Computed values

Compound; Symmetry; System; Method; Result; measured
Pt2Sn2Se3S5; -; 2D sheet; rev-vdW-DF2; E_mix (reference: SnPtS4 and SnPtSe4 sheets of the same type) 13.44 meV atom⁻¹; -
CaMn2Sb2; P-3m1; Sn substituting for Sb, 1 in 12; DFT (PBE); ΔE_sub 0.84 eV; -
PtHfSi; F-43m; -; rSCAN; "calculated maximum gap around the Fermi energy 1.435 eV; calculated energy gap between occupied and unoccupied states 1.435 eV"; -
alpha-tin monoxide; P4/nmm; -; PBE+D3(BJ); V/N 17.5 Å^3/atom; volume 17.48 Å³/atom (diffraction)